Calculated properties

ZrHfGaC [P3m1] / MACE-MPA-0 (machine-learned potential) / lowest q = 0 optical phonon frequency ν_opt (minus sign if imaginary): 33.03 cm-1
CrPtPdNi [#10] / GGA-PBEsol / DOS within ~0.4 eV of EF: 1.241 states/eV per atom / largest atomic spin magnetic moment: 2.814 μ_B
Ag6Ge2O7 [#4] / PET-OMAD-S (machine-learned potential) / cell volume per atom: 14 Å3/atom [experiment: volume = 14.50 Å³/atom (diffraction)]
Ba2ScBiTi2O9 [#65] / GGA-PBEsol / E_form: -2.9 eV per atom
MnCu2Zn [P4/mmm], -1% biaxial strain in the (001) plane / GGA-PBEsol / lattice parameter a: 2.624 Å / lattice parameter c: 7.017 Å / density: 8.505 g/cm^3 / nearest-neighbor distance averaged over all atoms: 2.553 Å / d_min(Mn–first shell): 2.553 Å / first-shell Mn bond distance (max.): 2.624 Å
As2Se3, atomically thin sheet, biaxial in-plane strain ε = -1.2% / r²SCAN / strain energy per atom: 1.801 meV atom⁻¹ / mean in-plane 2D stress (positive = tensile): -0.625 N/m
scheelite LuNbO4 [#88], (001) biaxial strain, ε = +2.4% / HSE / calculated lowest direct band-gap energy E_dir: 5.535 eV / avg. in-plane stress (+ = tension): 7.585 GPa
Hf3SiO [#63] / LDA / DOS within ~0.2 eV of EF: 0.302 states/eV per atom